{"compound": "Zr2Al3C4", "space_group": "P63/mmc, hexagonal", "system": "+1% isotropic strain within the (11-20) plane", "method": "PBE", "strain along the (11-20) plane normal [%]": -0.482}
{"compound": "SnGeBi2Te5", "space_group": "R3m, rhombohedral", "method": "HSE06", "remark": "doubtful: the gap is so narrow that the bands may be crossed or inverted", "calculated band gap [eV]": 0.1}
{"compound": "KLaTi2O6", "space_group": "P4/mmm, tetragonal", "system": "-1.5% isotropic strain within the (100) plane", "method": "LDA", "remark": "doubtful", "hole effective mass mh* harmonically averaged over directions [m_0]": 1.335}
{"compound": "Co2NiIn", "space_group": "I4/mmm", "method": "SevenNet-0 (machine-learned potential)", "frequency of the lowest Γ-point optical mode (negative values denote imaginary frequencies) [cm⁻¹]": 64.40}
{"compound": "ordered Sn0.25Si0.75", "space_group": "Fmm2, orthorhombic", "method": "PBE", "atomic volume [Å3/atom]": 25}
{"compound": "ZrN", "space_group": "P63/mmc, hexagonal", "system": "-1.5% isotropic strain within the (11-20) plane", "expt.": "unstrained ZrN (Fm-3m): volume = 11.99 Å³/atom (diffraction)", "method": "WC", "atomic volume [Å3/atom]": 12}
{"compound": "AgAl3", "space_group": "P4/mmm, tetragonal", "system": "-3% isotropic strain within the (001) plane", "method": "r2SCAN", "atomic volume [Å3/atom]": 15}
{"compound": "ordered MnSe0.5Te0.5", "space_group": "P-6m2, hexagonal", "method": "PBEsol", "maximum atom-resolved spin moment [μ_B]": 3.973}
{"compound": "orthorhombic GeS", "space_group": "Pnma, orthorhombic", "method": "PBEsol", "average electron effective mass [m_0]": 0.25}
{"compound": "Hf4NbN5", "space_group": "I4/mmm, tetragonal", "system": "+4.5% isotropic strain within the (001) plane", "method": "PET-OMat-S (machine-learned potential)", "total energy per atom referenced to zero strain [meV atom⁻¹]": 73.39, "average in-plane stress (σxx + σyy)/2 (tensile > 0) [GPa]": 20.56}
{"compound": "Sc3AlO6", "space_group": "R3, rhombohedral", "method": "SevenNet-0 (machine-learned potential)", "G_VRH [GPa]": 84.62, "E_Hill [GPa]": 219.7, "elastic tensor component C11 [GPa]": 316.3, "elastic tensor component C12 [GPa]": 148.9, "elastic tensor component C13 [GPa]": 115.9, "elastic tensor component C33 [GPa]": 255.4}
{"compound": "ordered Ga0.5Al0.5N", "space_group": "P3m1, trigonal", "system": "+1% isotropic strain within the (0001) plane", "method": "PET-OMat-S (machine-learned potential)", "frequency of the lowest Γ-point optical mode (negative values denote imaginary frequencies) [cm⁻¹]": 185.2}
{"compound": "Sr2VReS6", "space_group": "Fm-3m, cubic", "method": "PBEsol", "net magnetization [μB/atom]": 0.0}
{"compound": "Bi8Te9", "space_group": "R-3m, rhombohedral", "expt.": "volume = 34.02 Å³/atom (diffraction)", "method": "PET-MAD-S 1.6+D3(BJ) (machine-learned potential)", "atomic volume [Å3/atom]": 35}
{"compound": "ZrWTaC3", "space_group": "P3m1, trigonal", "method": "revPBE", "calculated band gap [eV]": 0.0}
{"compound": "trigonal Ge2Sb2Te5", "system": "uniaxial [1-100] strain of -1%", "expt.": "unstrained Ge2Sb2Te5 (trigonal, P-3m1): a = 4.225 Å, density = 6.441 g/cm³ (X-ray density)", "method": "rev-vdW-DF2", "cell length a [Å]": 4.248, "lattice parameter c [Å]": 17.19, "density ρ [g/cm^3]": 6.310, "⟨dNN⟩ [Å]": 2.990, "minimum distance from Ge to its nearest neighbors [Å]": 2.974, "first-shell Ge bond distance (max.) [Å]": 3.008}
{"compound": "Sr2ZrPbO6", "space_group": "P4mm, tetragonal", "method": "HSE03", "calculated minimum vertical band gap [eV]": 2.119}
{"compound": "TlNaBa2I6", "space_group": "P4/mmm", "method": "PET-MAD-S 1.6 (machine-learned potential)", "remark": "without LO-TO splitting", "highest phonon wavenumber at q = 0 (without LO–TO splitting) [cm⁻¹]": 136}
{"compound": "WReS2Se2", "space_group": "P-6m2, hexagonal", "method": "PBE+D3(BJ)", "formation energy from the elements [eV per atom]": -0.5}
{"compound": "ordered GaAs0.2Sb0.8", "space_group": "P4/mmm, tetragonal", "method": "PET-OMAD-S (machine-learned potential)", "atomic volume [Å3/atom]": 22}
{"compound": "Nb3Te4", "space_group": "P63/m, hexagonal", "method": "r2SCAN", "formation energy from the elements [eV per atom]": -0.6}
{"compound": "α-BiB3O6", "space_group": "C2", "system": "-2.4% uniaxial strain along [001]", "method": "PET-OMAD-S (machine-learned potential)", "total energy per atom referenced to zero strain [meV atom⁻¹]": 2.517, "uniaxial tensile stress (negative in compression) [GPa]": -2.917}
{"compound": "La3ScAl2O9", "space_group": "P4/mmm, tetragonal", "method": "PET-OMat-S (machine-learned potential)", "atomic volume [Å3/atom]": 12}
{"compound": "LiTaO3", "space_group": "Cmcm, orthorhombic", "expt.": "LiTaO3 (rhombohedral, R3c): formation enthalpy = -1416 kJ/mol (powder, 298 K, oxide melt solution calorimetry with thermochemical cycle)", "method": "SevenNet-l3i5 (machine-learned potential)", "formation energy from the elements [eV per atom]": -2.6}
{"compound": "Ag2HgIn2S5", "space_group": "P3m1", "method": "LDA", "remark": "doubtful", "mean density of states in a window of roughly ±0.4 eV centred on EF [states/eV per atom]": 0.346}
{"compound": "NaY2CuS4", "space_group": "Cmcm, orthorhombic", "method": "PET-MAD-S 1.6 (machine-learned potential)", "formation energy from the elements [eV per atom]": -1.9}
{"compound": "ordered Mo0.875W0.125", "space_group": "Im-3m, cubic", "system": "-3% strain along [001], no Poisson relaxation", "method": "r2SCAN+rVV10", "remark": "doubtful", "mean density of states in a window of roughly ±0.2 eV centred on EF [states/eV per atom]": 0.494}
{"compound": "ordered Ta1.5Nb1.5Ge", "space_group": "R32, rhombohedral", "system": "+1.5% strain along [0001], no Poisson relaxation", "method": "PET-OMAD-S (machine-learned potential)", "total energy per atom referenced to zero strain [meV atom⁻¹]": 2.842, "uniaxial tensile stress (negative in compression) [GPa]": 3.562}
{"compound": "MnCrTi2", "space_group": "Fm-3m", "method": "LDA", "frequency of the lowest Γ-point optical mode (negative values denote imaginary frequencies) [cm⁻¹]": 192.2}
{"compound": "TeMoO6", "space_group": "P4mm", "method": "PBEsol", "density ρ [g/cm^3]": 4.855, "⟨dNN⟩ [Å]": 1.850, "cell length a [Å]": 5.331, "lattice parameter c [Å]": 3.847, "average Te-site bond length (5 nearest neighbors) [Å]": 1.903}
{"compound": "HfSn3O8", "space_group": "P-42m, tetragonal", "system": "P = 4 GPa", "method": "revPBE", "atomic volume [Å3/atom]": 12}
{"compound": "ZrPt2SnS8", "space_group": "P2, monoclinic", "method": "HSEsol", "calculated band gap [eV]": 2.0}